Q: What does r2SCAN give for antimony-doped ZrO2 in the polar Pca2_1 phase, Sb on 18.8% of cation sites with compensating V_O on 4.69% of O sites (cell and ions relaxed to zero stress, single Zr26Sb6O61 SQS cell) (remark: not checked against measurements)?
A: The cell length a is 5.369 angstrom, the b-axis lattice constant is 5.115 angstrom and the c-axis lattice parameter is 5.154 angstrom.

Q: What does LDA give for indium-doped wurtzite AlN (8.33% of cation sites) ((0001) film, ε_xx = ε_yy = +3%, single SQS cell (Al44In4N48)) (remark: not checked against measurements)?
A: The cell length a is 3.215 angstrom and the c-axis lattice parameter is 4.908 angstrom.

Q: What does LDA give for gallium-doped AlN, hexagonal BN-like polymorph with planarity enforced, 33.3% cation-site doping (cell and ions relaxed to zero stress, single Al32Ga16N48 SQS cell)?
A: The cell length a is 3.278 angstrom and the c-axis lattice parameter is 4.285 angstrom.

Q: What does r2SCAN+rVV10 give for Al-doped anatase TiO2 with 1 Al on the Ti sublattice and 1 H at interstitial sites per 8 f.u. (relaxed to zero stress, lowest-energy configuration sampled, SG P1, axes as in ideal anatase, a ≤ b) (remark: not checked against measurements)?
A: The a-axis length is 3.760 angstrom, the b-axis length is 3.768 angstrom, the c-axis lattice constant is 9.486 angstrom, the cell volume per formula unit is 33.60 Å^3 and the maximum deviation of the cell angles from 90° is 0.3 °.

Q: What does PBEsol give for a TiO2/GeO2 superlattice (rutile phase, (100) stacking) (m = 7 and n = 1 cation layers, stress σ = 0, SG P2/m, parent rutile basis) (remark: not checked against measurements)?
A: The a-axis length is 4.578 angstrom, the b-axis length is 4.574 angstrom, the c-axis lattice constant is 2.929 angstrom, the cell volume per formula unit is 30.67 Å^3 and the maximum deviation of the cell angles from 90° is 0.1 °.

Q: What does r2SCAN+rVV10 give for wurtzite AlN with Li on 8.33% of the cation sites and Ta on 8.33% of the cation sites (stress-free, one quasi-random Al40Li4Ta4N48 cell) (remark: not checked against measurements)?
A: The cell length a is 3.164 angstrom and the c-axis lattice parameter is 4.948 angstrom.

Task: estimate the LDA result for zinc-blende-type GaN alloyed with Zn and Ti at cation fractions of 4.17% and 4.17%, respectively (cell and ions relaxed to zero stress, single Ga44Zn2Ti2N48 SQS cell) (remark: not checked against measurements).
Answer: cell length a 4.464 angstrom

Q: What does PBEsol give for layered hexagonal (held flat) Al0.67Sc0.33N with B on 2.08% of the cation sites (stress-free, one quasi-random Al31Sc16BN48 cell) (remark: not checked against measurements)?
A: The cell length a is 3.412 angstrom and the c-axis lattice parameter is 4.303 angstrom.

Task: estimate the PBEsol result for layered hexagonal (held flat) GaN with compensating vacancies on 4.17% of the cation sites and compensating vacancies on 4.17% of the N sites (Ga46N46 periodic cell, no epitaxial constraint, relaxed lattice).
Answer: cell length a 3.316 angstrom and c-axis lattice parameter 4.707 angstrom

Q: What does LDA give for rutile TiO2 with 1 Ti replaced by Mg and 1 oxygen vacancy in a supercell of 8 formula units (energetically most favorable arrangement found, stress-free monoclinic cell (Cm), referred to ideal rutile axes with a ≤ b) (remark: not checked against measurements)?
A: The a-axis length is 4.565 angstrom, the b-axis length is 4.565 angstrom, the c-axis lattice constant is 2.952 angstrom, the cell volume per formula unit is 30.76 Å^3 and the maximum deviation of the cell angles from 90° is 1.5 °.

Task: estimate the HSE06 result for Pca2₁ Hf0.5Zr0.5O2 with 3.12% Si on the cation sites (cell and ions relaxed to zero stress, single Zr16Hf15SiO64 SQS cell) (remark: not checked against measurements).
Answer: cell length a 5.249 angstrom, b-axis lattice constant 5.028 angstrom and c-axis lattice parameter 5.070 angstrom

Experiment gives MoCoB (Pnma) a = 5.767, b = 3.251, c = 6.649 Å (diffraction, on the paper's own axes).
Task: estimate the r2SCAN result for MoCoB [Pnma] (axes b < a < c).
Answer: cell length a 5.707 angstrom, cell length b 3.223 angstrom and c-axis lattice parameter 6.564 angstrom

Measurements on Rh3 W1 (P63/mmc) find a = 5.453, c = 4.35 Å (ε', D019 Ni3Sn-type).
Q: What does RPBE give for Rh3 W1 [P63/mmc, hexagonal]?
A: The cell length a is 5.5346 angstrom and the c-axis lattice parameter is 4.3942 angstrom.

Q: What does r2SCAN+rVV10 give for zinc blende GaN with La on 8.33% of the cation sites (stress-free, one quasi-random Ga44La4N48 cell) (remark: not checked against measurements)?
A: The cell length a is 4.575 angstrom.

Q: What does LDA give for wurtzite AlN co-doped with Mg on 8.33% of cation sites and O on 8.33% of anion sites (cell and ions relaxed to zero stress, single Al44Mg4N44O4 SQS cell) (remark: not checked against measurements)?
A: The cell length a is 3.104 angstrom and the c-axis lattice parameter is 4.951 angstrom.

Q: What does PBEsol give for perovskite SrTiO3 with 1 Hf for Ti in 4 formula units ((110) film at 0% biaxial strain, space group P1, pseudocubic axes a ≤ b) (remark: not checked against measurements; for one orientation of the dopants)?
A: The a-axis length is 3.934 angstrom, the b-axis length is 3.942 angstrom, the c-axis lattice constant is 3.942 angstrom, the cell volume per formula unit is 61.13 Å^3, the average cation–anion–cation bond angle between linked octahedra is 165.8 ° and the maximum deviation of the cell angles from 90° is 0.1 °.

Q: What does HSE06 give for polar Pca2₁ ZrO2 with cation-site Ga and anion-site F fractions of 6.25% and 3.12% respectively (cell and ions relaxed to zero stress, single Zr30Ga2O62F2 SQS cell) (remark: not checked against measurements)?
A: The cell length a is 5.287 angstrom, the b-axis lattice constant is 5.048 angstrom and the c-axis lattice parameter is 5.074 angstrom.

Task: estimate the r2SCAN result for Nb1 Ni1 Si1 [Pnma, orthorhombic] (cell setting with b < a < c).
Answer: cell length a 6.215 angstrom, cell length b 3.666 angstrom and c-axis lattice parameter 7.052 angstrom

As measured, MgCd3 (P63/mmc) has a = 6.23 Å (hP8).
Task: estimate the r2SCAN result for D019 MgCd3 [P63/mmc].
Answer: cell length a 6.263 angstrom and c-axis lattice parameter 4.950 angstrom

Q: What does LDA give for zinc blende GaN with Ca on 33.3% of the cation sites and Ta on 16.7% of the cation sites (stress-free, one quasi-random Ga24Ca16Ta8N48 cell) (remark: not checked against measurements)?
A: The cell length a is 4.745 angstrom.

Q: What does r2SCAN give for lanthanum-doped wurtzite Ga0.75Sc0.25N (2.08% of cation sites) (cell and ions relaxed to zero stress, single Ga35Sc12LaN48 SQS cell) (remark: not checked against measurements)?
A: The cell length a is 3.289 angstrom and the c-axis lattice parameter is 5.228 angstrom.

Task: estimate the LDA result for lutetium-doped wurtzite GaN (16.7% of cation sites) ((0001) film, ε_xx = ε_yy = -3%, single SQS cell (Ga40Lu8N48)) (remark: not checked against measurements).
Answer: cell length a 3.141 angstrom and c-axis lattice parameter 5.313 angstrom

Q: What does LDA give for lanthanum-doped ZrO2 in the polar Pca2_1 phase, La on 6.25% of cation sites with compensating V_O on 1.56% of O sites ((111) film, ε_xx = ε_yy = +2%, single SQS cell (Zr30La2O63)) (remark: not checked against measurements)?
A: The cell length a is 5.276 angstrom, the b-axis lattice constant is 5.082 angstrom and the c-axis lattice parameter is 5.108 angstrom.

Task: estimate the r2SCAN result for scandium-doped HfO2 in the polar Pca2_1 phase, Sc on 6.25% of cation sites with compensating V_O on 1.56% of O sites ((111) film, ε_xx = ε_yy = +1%, single SQS cell (Hf30Sc2O63)) (remark: not checked against measurements).
Answer: cell length a 5.261 angstrom, b-axis lattice constant 5.046 angstrom and c-axis lattice parameter 5.093 angstrom

Experiment gives MoP (P-6m2) a = 3.23 Å (hP2).
Q: What does PBEsol give for molybdenum phosphide [P-6m2, hexagonal] (crystallizing in a WC-type lattice)?
A: The cell length a is 3.207 angstrom and the c-axis lattice parameter is 3.175 angstrom.

Q: What does r2SCAN give for planar-constrained hexagonal h-AlN with 4.17% of the cations replaced by Mg and 4.17% by Sn (cell and ions relaxed to zero stress, single Al44Mg2Sn2N48 SQS cell) (remark: not checked against measurements)?
A: The cell length a is 3.318 angstrom and the c-axis lattice parameter is 4.193 angstrom.

Task: estimate the HSE06 result for polar orthorhombic (Pca21) Hf0.5Zr0.5O2 with Gd on 3.12% of the cation sites and Ta on 3.12% of the cation sites (stress-free, one quasi-random Hf15Zr15GdTaO64 cell) (remark: not checked against measurements).
Answer: cell length a 5.264 angstrom, b-axis lattice constant 5.054 angstrom and c-axis lattice parameter 5.081 angstrom

Q: What does LDA give for layered hexagonal Al0.67Sc0.33N (layers constrained to be planar) doped with 12.5% Zn on the cation sublattice and charge-compensated by 4.17% vacancies on the N sublattice (cell and ions relaxed to zero stress, single Al26Sc16Zn6N46 SQS cell) (remark: not checked against measurements)?
A: The cell length a is 3.439 angstrom and the c-axis lattice parameter is 4.239 angstrom.

Task: estimate the r2SCAN+rVV10 result for a (100)-oriented anatase TiO2/ZrO2 superlattice (2 and 1 cation planes in turn, stress-free, space group C2/m, the ideal anatase cell's axes) (remark: not checked against measurements).
Answer: a-axis length 3.851 angstrom, b-axis length 3.864 angstrom, c-axis lattice constant 9.924 angstrom, cell volume per formula unit 36.92 Å^3 and maximum deviation of the cell angles from 90° 0.5 °

Measurements on Ge (Fd-3m) find a = 5.658 Å (diamond, table headed low temperature).
Task: estimate the PBEsol result for diamond-cubic germanium.
Answer: cell length a 5.701 angstrom

Task: estimate the LDA result for yttrium-doped Al0.75Sc0.25N, hexagonal BN-like polymorph with planarity enforced, 16.7% cation-site doping (in-plane lattice fixed to that of wurtzite (0001) at -2% biaxial strain, one Al28Sc12Y8N48 special quasirandom structure) (remark: not checked against measurements).
Answer: cell length a 3.268 angstrom and c-axis lattice parameter 4.571 angstrom

When Ni1 Sc1 Sn1 (P-62m) is measured, a = 7.202, c = 3.533 Å.
Task: estimate the r2SCAN result for Ni1 Sc1 Sn1 [P-62m, hexagonal].
Answer: cell length a 7.176 angstrom and c-axis lattice parameter 3.542 angstrom